First-principles data

Crystal	Space group	System	Method	Remark	Calculated band gap [eV]	measured
pyrochlore yttrium dititanate	-	with r2SCAN cell and atomic positions	LC-ωPBE	-	9.77	-
CsCl-type cesium bromide	-	geometry from r2SCAN plus rVV10 nonlocal correlation	DD-r2SCANH with spin-orbit coupling	-	7.28	band gap 7.3 eV
LaCuOSe	P4/nmm	on the r2SCAN structure	HSE06 with spin-orbit coupling	-	2.63	band gap 2.8 eV (powder, diffuse reflectance absorption edge)
thallium(I) oxide (Tl$_{2}$O)	R$\bar{3}$m	-	r2SCAN0	-	1.94	-
(NH$_{4}$)$_{6}$Sb$_{4}$(SO$_{4}$)$_{3}$F$_{12}$	P3	-	HSEsol	-	5.47	-
thallium gallium telluride (TlGaTe$_{2}$)	I4/mcm	-	B3LYP	-	1.63	band gap 1.2 eV (indirect)
orthorhombic beryllium silicon nitride	-	-	r2SCAN+D4	-	5.79	-
neodymium(III) telluride (Nd$_{2}$Te$_{3}$)	Pnma	-	optB86b-vdW	4f levels left out	0.00	Nd2Te3 (Th3P4 type, I-43d): band gap 0.6 eV
RbSb	P212121	-	HSE06	-	1.09	band gap 0.88 eV
CdI2-type iron(II) iodide	-	-	PBE0	-	3.67	-
cubic rubidium hexaiodotellurate	-	geometry from r2SCAN plus rVV10 nonlocal correlation	PBE0	-	2.30	Rb2TeI6 (P4/mnc): optical gap 1.46 eV (300 K, diffuse reflectance)
KSbSe$_{2}$	P$\bar{1}$	-	revPBE+D3	-	1.30	-
InPS$_{4}$	I$\bar{4}$	-	r2SCAN+rVV10	-	2.80	band gap 3.44 eV
marcasite-type osmium diantimonide	-	-	r2SCAN+D4	-	0.51	band gap 0.21 eV (powder, 298 K, diffuse reflectance)
NaCl-type lanthanum antimonide	-	-	B3LYP	-	0.38	band gap 0 eV (NaCl type, a metal, no gap)
Nd$_{4}$InSbS$_{9}$	P4$_{3}$2$_{1}$2	-	r2SCANh	4f levels left out	3.18	Nd4InSbS9 (tetragonal): band gap 2.12 eV